Computed values

At the PBEsol+D3(BJ) level, CCl3F (space group Pnma) (remark: doubtful) shows a conduction-band effective mass of 3.28 m0.
According to r²SCAN, thortveitite-type indium pyrosilicate has a conduction-band effective mass of 0.38 m0.
At the PBEsol level, Bi2GeN2O2 (space group P-3m1, No. 164) shows a conduction-band effective mass of 0.41 m0.
According to r²SCAN, the radium magnesium bismuth hydride RaMgBiH (space group P3m1, No. 156) has a conduction-band effective mass of 0.22 m0.
According to vdW-DF-C09, cubic perovskite strontium titanium trioxide has a conduction-band effective mass of 0.54 m0. In experiments on it, the electron mass is 1.5 mₑ (a cyclotron mass, at a low temperature, by quantum oscillations, on electron-doped single crystals).
According to rev-vdW-DF2, (pentafluorophenyl)silver(I) (space group Cmcm, No. 63) has a conduction-band effective mass of 1.44 m0.
At the PBEsol+D3 level, carbon dioxide-III (space group Cmce, No. 64) (-2.4% uniaxial strain along [100]) (remark: doubtful: the differences between the cells may be largely numerical noise or rounding) shows a conduction-band effective mass of 1.61 m0.
According to rev-vdW-DF2, As2Br2MoW (space group P3m1, No. 156) (-1% biaxial strain in the (0001) plane) has a conduction-band effective mass of 0.43 m0.
At the r²SCAN level, lithium gallium disulfide (space group Amm2, No. 38) shows a conduction-band effective mass of 0.26 m0.
According to SCAN, the sodium lanthanum indium iodide NaLaIn2I6 (space group R3, No. 146) (-4.5% uniaxial strain along [0001], other dimensions held) (remark: doubtful) has a conduction-band effective mass of 5.82 m0.
At the mTASK level, CNbO8Rb3 (space group Cm, No. 8) (remark: doubtful) shows a conduction-band effective mass of 7.57 m0.
At the AM05 level, I4Rb2S (space group I4/mmm, No. 139) shows a conduction-band effective mass of 0.58 m0.
According to PBEsol, AlInMgO6Pb (space group R3, No. 146) has a conduction-band effective mass of 0.22 m0.
At the PBEsol level, the potassium sodium vanadium oxide KNa2VO4 (space group I-42m, No. 121) (remark: doubtful: the result may have an error that comes from the set-up or the analysis) shows a conduction-band effective mass of 2.21 m0.
At the rVV10 level, C10H8FNO2S (space group P-1, No. 2) (remark: doubtful) shows a conduction-band effective mass of 4.08 m0.
According to rev-vdW-DF2, boron monophosphide (space group P63/mmc, No. 194) (+1.5% biaxial strain in the (0001) plane) has a conduction-band effective mass of 0.55 m0. Measurements on unstrained BP (zincblende, F-43m) find an electron mass of 0.67 m_e (300 K).